Crystal	Symmetry	System	Functional	Remark	Result	lab value
Hf3CN2	Immm	in the unit cell of Ti3CN2	DFT-LDA	-	electronic DOS in a window of about ±0.2 eV centered on the Fermi energy 0.219 states/eV per atom	-
AlTa2	P-62m	-	r2SCAN+rVV10	-	theoretical band-gap energy 0.00 eV	AlTa2 (P42/mnm): band gap 0 eV (metallic, no gap)
Pt2Si	I4/mmm	+2% uniaxial strain along [001]	AM05	-	volume 15.3 Å³/atom	unstrained Pt2Si (I4/mmm): volume 15.49 Å³/atom (diffraction)
tetrafluoroethylene	P21/c	at a pressure of 2 GPa	r2SCAN+D3(BJ)	-	volume 10.8 Å³/atom	-
fcc iridium	-	-2.25% uniaxial deformation along [111]	MGGAC	-	bulk resistivity × MFP, basal plane 3.735 10⁻¹⁶ Ω m²; ρλ along the c-axis 3.901 10⁻¹⁶ Ω m²	-
HfSeTe	P3m1	+2.4% uniaxial deformation along [11-20]	mBEEF	-	electronic DOS in a window of about ±0.2 eV centered on the Fermi energy 0.174 states/eV per atom	-
HfMg	P4/nmm	on the lattice of HfCd	r²SCAN	doubtful	average Fermi velocity 4.456 10⁵ m/s	-
Zn4Pt3Rh	P4/mmm	under +4.5% shear between [100] and [001]	GAM	-	electronic DOS in a window of about ±0.2 eV centered on the Fermi energy 0.224 states/eV per atom; E_strain 11.19 meV atom⁻¹; tangential stress 5.435 GPa	-
PdSrF6	Fm-3m	ε_biax = +3% in the (001) plane, all other strains zero	PET-MAD-S 1.6 (machine-learned potential)	-	lowest Γ-point phonon frequency excluding acoustic modes (imaginary reported as negative) -67.68 1/cm	-
GaAlIn4As4Sb2	P1	-	r²SCAN	-	calculated density 5.338 g/cm³; mean nearest-neighbour distance 2.565 Å; unit-cell parameter a 7.478 Å; lattice parameter b 7.478 Å; cell length c 7.479 Å; average distance from Al to its 4 nearest neighbors 2.540 Å	-
BaLa2Co	R3m	-	rev-vdW-DF2	doubtful: it includes the strain energy of another functional's geometry	ΔHf -0.06 eV per atom	-
CrW3	Pm-3n	-	r²SCAN	-	polycrystalline longitudinal sound velocity 5.504 km s⁻¹; speed of sound (shear waves, polycrystal) 2.974 km s⁻¹; elastic Debye temperature θD 400.5 K	-